First-principles data

| formula | symmetry | system | theory | result | observed |
|---|---|---|---|---|---|
| Hf₄C₃N | - | (110) surface slab, about 11 Å thick ({100} on the underlying cubic axes), with Si for the outermost C | r2SCAN meta-GGA | electronic density of states near the Fermi level (within about 0.2 eV) 0.242 states/eV per atom | - |
| HfSbTe4 | C2/m | - | vdW-DF3-opt2 | electronic density of states near the Fermi level (within about 0.2 eV) 0.463 states/eV per atom | - |
| IrPdGe2 | Pmn21 | (100) surface, 7.3 Å film | r2SCAN meta-GGA | electronic density of states near the Fermi level (within about 0.2 eV) 0.473 states/eV per atom | - |
| HfTaVC2 | R3m | (11-20) surface, 7.8 Å film | DFT (PBEsol) | electronic density of states near the Fermi level (within about 0.2 eV) 0.585 states/eV per atom | - |
| NdPt | Cmcm | - | MS-B86bl | electronic density of states near the Fermi level (within about 0.2 eV) 0.834 states/eV per atom; avg. Fermi velocity vF 4.026 10⁵ m/s; DOS spin polarization near EF 31.54 %; highest spin moment of any atom 2.809 Bohr magnetons | ordered moment 2.34 μB (polycrystal, for Nd, 4.2 K, neutron diffraction) |
| CuNb₂CS₂ | P3m1, No. 156 | (112̄0) face, 8.3 Å film | r2SCAN meta-GGA | electronic density of states near the Fermi level (within about 0.2 eV) 0.362 states/eV per atom | - |
| ZrAg4 | I4/m | (110) surface, 18.5 Å film | v2-sregTM | electronic density of states near the Fermi level (within about 0.2 eV) 0.383 states/eV per atom | - |
| Nb₂TaC₃ | P4/nmm, No. 129 | (100) face, 6.3 Å film | r²SCAN+SOC | electronic density of states near the Fermi level (within about 0.2 eV) 0.404 states/eV per atom | - |
| ZnMg₄Ca₂ | - | (0001) surface slab, about 15 Å thick (on the ordered crystal's own axes), with Cd for the outermost Mg | r2SCAN meta-GGA | electronic density of states near the Fermi level (within about 0.2 eV) 0.653 states/eV per atom | - |
| Sn₂InPd₂Au | - | (101̄0) surface slab, about 12 Å thick (on the ordered crystal's own axes) | rev-vdW-DF2 | electronic density of states near the Fermi level (within about 0.2 eV) 0.378 states/eV per atom | - |
| InAg₂Au | I4/mmm, No. 139 | (100) face, 6.1 Å film | r²SCAN+SOC | electronic density of states near the Fermi level (within about 0.2 eV) 0.327 states/eV per atom | - |
| AlZnPd₄Zr₂ | P3̄m1, No. 164 | (101̄0) face, 7.4 Å film | vdW-DF3-opt2 | electronic density of states near the Fermi level (within about 0.2 eV) 0.603 states/eV per atom | - |